Calculated properties

1. SnSi5 in Imm2, at 0.5 GPa: PBE0@PBE calculated band gap 1.5 eV
2. Ge3Si in P-4m2: GFN1-xTB (tight binding) volume 24 Å³/atom
3. ReO3-type AlF3, -3% biaxial strain in the (001) plane: vdW-DF-cx volume 11 Å³/atom; vs experimental value: unstrained AlF3 (R-3c): volume 10.92 Å³/atom (diffraction)
4. Hg2Zn2S3Te in P3m1, +4.5% shear strain between [1-100] and [0001]: PBE energy relative to the unstrained cell 2.266 meV/atom, shear stress 0.659 GPa
5. hafnium zirconium tin oxide Hf2ZrSnO8 in P1, +2.4% uniaxial strain along [001]: PET-OMat-S (machine-learned potential) energy relative to the unstrained cell 4.002 meV/atom, uniaxial stress, positive in tension 3.791 GPa
6. ZnSiN2 in R3m, -1.5% biaxial strain in the (10-10) plane: r2SCAN+rVV10 energy relative to the unstrained cell 5.790 meV/atom, mean in-plane stress, positive in tension -6.063 GPa
7. PbS in F-43m: optB88-vdW calculated band gap 0.7 eV; vs experimental value: PbS (Fm-3m): band gap 0.41 eV (powder, diffuse reflectance)
8. LiInTe2 in R3m: PET-OMat-S (machine-learned potential) formation energy -0.6 eV/atom
9. cobalt nickel germanide CoNiGe2 in Pmm2, on the lattice of CoNiSn2: PBE calculated band gap 0.0 eV
10. hafnium zirconium titanium selenide Hf2ZrTiSe8 in P-42m: PBE (remark: doubtful: the gap is so narrow that the bands may be inverted) hole mass (harmonic mean over directions) 0.165 m_e
11. tsumgallite (HGaO2), -0.75% uniaxial strain along [010]: PBEsol lattice constant a 9.825 Å, lattice constant b 2.953 Å, lattice constant c 4.477 Å, density 5.252 g/cm³, mean distance to the nearest neighbour 1.385 Å, shortest distance from H to its first shell of neighbours 1.043 Å; vs experimental value: HGaO2 (Pnma): a = 9.791, b = 2.973, c = 4.517 Å (293 K, diffraction, on the paper's own axes); unstrained HGaO2 (orthorhombic, Pnma): density 5.2 g/cm³
12. zinc telluride ZnTe in Cmcm: MS2 density of states within about 0.4 eV of the Fermi level 0.273 states/eV per atom
13. Cd2SeTe in Ima2: bond-order (force field) volume 31 Å³/atom
14. indium gallium aluminum arsenide In3Ga2AlAs6 in P3m1: r2SCAN lowest optical phonon at the zone centre (negative if imaginary) 31.23 cm⁻¹
15. NbWS2Te2 in P3m1, +3% uniaxial strain along [11-20]: PBE+D3(BJ) mean transverse strain -0.594 %
16. HgCdSeTe in P2221: Stillinger-Weber (force field) volume 31 Å³/atom